Within PBE+D3(BJ), Rb2CaH2Cl2 (P4/mmm, no. 123) is found to have a ΔHf of -1.34 eV atom⁻¹.
In3P2As (Imm2, no. 44) was studied in r2SCAN, where its ΔHf equals -0.38 eV atom⁻¹.
K2AuCl3 (P-3m1, no. 164) was studied in PBE (remark: doubtful: it includes the strain energy of another functional's geometry), where its ΔHf equals -1.24 eV atom⁻¹.
Within PET-OMAD-S (machine-learned potential), InGaAl2N4 (Cm, no. 8) is found to have a ΔHf of -0.83 eV atom⁻¹.
Experiment gives CuSbS2 (Pnma) a formation enthalpy of -0.329 eV per atom (at 298 K, by electromotive force measurements). CuSbS2 (R3m) was studied in PBEsol, where its ΔHf equals -0.06 eV atom⁻¹.
Within AM05, SnGeSi2P4 (I-4, no. 82) (remark: doubtful: it includes the strain energy of another functional's geometry) is found to have a ΔHf of 0.07 eV atom⁻¹.
Within PBE+D3(BJ), NaLiHgTe2 (P-4m2, no. 115) (remark: doubtful: it includes the strain energy of another functional's geometry) is found to have a ΔHf of -0.51 eV atom⁻¹.
Within revPBE, a 2D form of ZrSSe is found to have a ΔHf of -1.43 eV atom⁻¹.
Lu2GaAlO6 (C2/m, no. 12) was studied in LDA, where its ΔHf equals -3.40 eV atom⁻¹.
Within r2SCAN, MgMnSSe (R3m, no. 160) (remark: not the ground state; doubtful: it includes the strain energy of another functional's geometry) is found to have a ΔHf of -1.26 eV atom⁻¹.
Within PBEsol, Ba2CoMoO6 (P4/mmm, no. 123) is found to have a ΔHf of -2.26 eV atom⁻¹.
Within PBE, MgPb2Zn3Se6 (P31m, no. 157) (remark: doubtful: it includes the strain energy of another functional's geometry) is found to have a ΔHf of -0.58 eV atom⁻¹.